Calculated properties

When GaAlPSb in P2221 is calculated with DD-r2SCANH, the calculated band gap is 1.17 eV. When CaRuNiO6 in P312 is calculated with r²SCAN, the net spin moment is 0.22 μ_B/atom. We ran r²SCAN on Ti2Si in Immm and found that its cell volume per atom is 15.3 Å3/atom. When HfZrGe2O8 in I-4m2 (+3% biaxial strain in the (100) plane, other dimensions held) is calculated with HSE06, the calculated band gap is 5.75 eV. When PtNiCuAl3 in P3m1 is calculated with GGA-PBEsol, the ρλ perpendicular to the c-axis is 10.66 10⁻¹⁶ Ω m², the product of resistivity and electron mean free path along the c direction is 16.42 10⁻¹⁶ Ω m², the Voigt-Reuss-Hill Poisson ratio ν_VRH is 0.340, the longitudinal sound velocity vl (polycrystalline) is 5.405 km/s, the transverse sound velocity vt of the polycrystalline aggregate is 2.659 km/s and the Debye temperature (elastic) is 378.1 K. When Na2SrSnBr6 in R3 is calculated with vdW-DF, the calculated minimum vertical band gap is 3.442 eV. We ran PET-OMat-S (machine-learned potential) on MgScPt in Cmcm (-4.5% biaxial strain in the (001) plane) and found that its ΔE vs. the undeformed cell is 41.15 meV atom⁻¹ and its mean in-plane normal stress in the tension-positive convention is -7.548 GPa. When Au2In2PbSb in R3m is calculated with GGA-PBEsol, the density of states within about 0.2 eV of the Fermi energy is 0.361 states/eV per atom, the shear modulus (VRH average) is 12.50 GPa, the isotropic Young's modulus in the Voigt–Reuss–Hill (VRH) scheme is 35.39 GPa, the elastic stiffness coefficient c11 is 88.71 GPa, the elastic stiffness coefficient c12 is 58.95 GPa and the elastic stiffness coefficient c13 is 61.55 GPa. We ran LAK on Ba2Zn2SiIn in P-6m2 and found that its density of states within about 0.2 eV of the Fermi energy is 0.473 states/eV per atom. We ran AFQMC on KAgH2F4 in I422 and found that its cohesive energy of the solid is 3.395 eV/atom. We ran HSE06 on PdSnSe2 in R-3m and found that its density of states within about 0.2 eV of the Fermi energy is 0.489 states/eV per atom and its average vF is 8.024 10⁵ m/s. We ran GAM on Nb3Co4Zn in R-3m and found that its net spin moment is 0.63 μ_B/atom. We ran r2SCAN+rVV10 on delafossite PdCoO2 in R-3m and found that its cell volume per atom is 10.1 Å3/atom. We ran GGA-PBEsol on LiMn2GaO4 in I-42m (remark: not the ground state) and found that its cell volume per atom is 12.0 Å3/atom. We ran HSE06 on Ga5AlP4Sb2 in Pmm2 and found that its distance from gallium to the furthest atom in its first coordination sphere is 2.608 Å. We ran BEEF-vdW on BaSrAu2Sn in C2 and found that its cell volume per atom is 30.7 Å3/atom. We ran LDA on Rh2Co3Ni in C2/m and found that its density of states within about 0.2 eV of the Fermi energy is 1.541 states/eV per atom, its spin polarization near EF is -12.40 % and its largest atomic spin magnetic moment is 1.712 μB. When Hg2PtCu3 in P-3m1 is calculated with r²SCAN, the mass density is 14.46 g/cm³, the mean NN distance is 2.658 Å, the unit-cell parameter a is 4.389 Å, the c is 5.417 Å and the mean Pt-site bond distance (CN = 14) is 2.853 Å. We ran MACE-MPA-0 (machine-learned potential) on Zr3N4 in C2/m and found that its cell volume per atom is 13.7 Å3/atom. Experiment gives Zr3N4 (I-43d) a volume of 10.94 Å³/atom (diffraction). We ran LDA+SOC on Mg3STe2 in P-3m1 (-1% biaxial strain in the (10-10) plane) and found that its cell volume per atom is 22.0 Å3/atom. When CaCoRuGe2 in I-4m2 is calculated with LDA, the E_form is -0.54 eV/atom. We ran PET-OMat-S (machine-learned potential) on ZnSbSe in Pmn21 (remark: doubtful: it relaxed to a cell whose proportions differ from the given one's by over 8%; without LO-TO splitting) and found that its maximum zone-center phonon frequency (no LO-TO splitting) is 192 1/cm. We ran vdW-DF3-opt1 on SrZnO2 in R-3m and found that its cell volume per atom is 18.4 Å3/atom. When SrZnO2 (Pnma) is measured, the volume is 13.90 Å³/atom (diffraction). When Ga3SbN3As in P3m1 is calculated with LDA, the E_form is -0.45 eV/atom.